Calculated properties

[rev-vdW-DF2] TiWSe3Te (No. 156), ε_biax = -3% in the (0001) plane: calculated band gap = 0.00 eV
[r2SCAN] chalcopyrite ZnGeP2, +2.25% shear, axes [100] and [001]: calculated band gap = 1.33 eV [expt.: unstrained ZnGeP2 (I-42d): band gap 2.2 eV]
[HSE06] InCdScO4 (No. 160): calculated band gap = 2.74 eV
[DD-r2SCANH] AlGa3P2As2 (No. 160): calculated band gap = 2.15 eV
[r2SCAN] H (No. 194), under an applied pressure of 2 GPa: calculated band gap = 7.73 eV [expt.: H2 (solid, P63/mmc) at ambient pressure: band gap 15.0 eV (solid molecular hydrogen)]
[B3PW91] monoclinic Ga2O3, ε_biax = +2.4% in the (100) plane, all other strains zero: calculated band gap = 4.01 eV [expt.: unstrained Ga2O3 (β, C2/m): band gap 4.6 eV]
[HISS] BaCuGa (P-6m2): calculated band gap = 0.00 eV
[LDA] LuCsO2 (No. 194), same cell size and shape as RbLuO2: calculated band gap = 2.38 eV
[HISS] Ba2SeH2 (No. 139), ε_biax = -0.5% in the (100) plane: calculated band gap = 3.27 eV
[vdW-DF2] Al2NiPtIr2 (No. 99): calculated band gap = 0.00 eV
[r2SCAN] SnMg3SrN4 (No. 8), ε_biax = +0.75% in the (001) plane: calculated band gap = 1.41 eV
[r2SCAN] NbSrNO2 (No. 99): calculated band gap = 1.94 eV [expt.: NbSrNO2 (alloy, I4/mcm): band gap 1.9 eV (optical absorption edge)]